crystal  space group  system  functional  remark  result  lab value
KTaI6  C2/m  -  PBE0  -  calculated band gap 2.45 eV  -
C4H9NO2Se  P-1  -  rVV10  doubtful: the cell isn't fully relaxed  calculated lowest direct band-gap energy E_dir 3.715 eV  -
KNbN2  Fd-3m  -  GGA-PBEsol  without LO-TO splitting  highest-frequency Γ mode without LO–TO splitting 1082 cm⁻¹  -
NaMnAsO4  I-4  ↑↑↓  PBEsol+SOC  -  total magnetic moment per atom 0.24 μB/atom  -
Zr2Pt2Te3Se5  Pm  +1.6% uniaxial strain along [010]  rev-vdW-DF2  -  average DOS within approximately ±0.4 eV of the Fermi level 0.262 states/eV per atom; strain energy per atom 1.806 meV/atom; stress along the uniaxial loading direction (positive for tension) 1.464 GPa  -
SiS2  I4/mcm  -  MACE-MPA-0+D3(BJ) (machine-learned potential)  -  formation enthalpy -0.73 eV per atom  SiS2 (Ibam): formation enthalpy -250.6 kJ/mol (298 K)
BaSrAg2P2  P-3m1  -  RPA@r2SCAN  -  formation enthalpy -0.85 eV per atom  -
MnS2  R-3m  fixed TiS2 cell  r²SCAN  -  total magnetic moment per atom 1.00 μB/atom  -
BaGa2Se2Te2  Cccm  -  HSE06  -  average volume per atom 33.1 Å^3/atom  -
GaBNAs  Cmm2  -  mTASK  -  average electron effective mass 0.29 m_0  -
HfTeSe4  C2/m  -  evGW0@r2SCAN  -  calculated lowest direct band-gap energy E_dir 1.078 eV  -
CdO  Fm-3m  -4.5% uniaxial strain parallel to [001]  WC+SOC  -  calculated band gap 0.00 eV  unstrained CdO (Fm-3m): band gap 0.8 eV
BeHg3S4  P-43m  +1.2% biaxial strain in the (001) plane  GGA-PBEsol  -  average electron effective mass 0.08 m_0  -
Sc4SiGeS2  P2/m  -  MACE-MPA-0 (machine-learned potential)  -  G_VRH 44.18 GPa; Young's modulus (Voigt–Reuss–Hill average) 110.0 GPa; Poisson's ratio (Voigt–Reuss–Hill average) 0.244; polycrystalline longitudinal sound velocity 5.918 km/s; isotropic aggregate VS 3.442 km/s; Debye temperature (elastic) 424.7 K  -
TiCoCu  I4mm  at a pressure of 5 GPa  r²SCAN  -  volume strain εV -2.892 %  -
CoAu5In2Bi2  P3m1  -  GGA-PBEsol  -  formation enthalpy 0.02 eV per atom  -